Simulation summary

1. Sr3PdO4 (space group Pmm2): HSE06 computed minimum direct band gap 2.29 eV, computed fundamental gap including spin–orbit effects 1.93 eV
2. Mg2 O3 Zn1 (space group Pnma): a hybrid's calculation of manganese's light (HSE06 ΔSCF on r²SCAN+U's structure, scaled to measurement) E$_{em}$(Mn²⁺) 1.64 eV
3. Al1 Bi1 Nb6 (space group Pmma): r2SCAN calculated density 8.38 g/cc, E$_{coh}$ per atom 5.66 eV per atom, D(E$_F$) 0.643 per eV per atom
4. Ba2 Ga1 Nb1 O6(210) slab (space group Fm$\bar{3}$m): r2SCAN specific surface energy 1.15 J/m2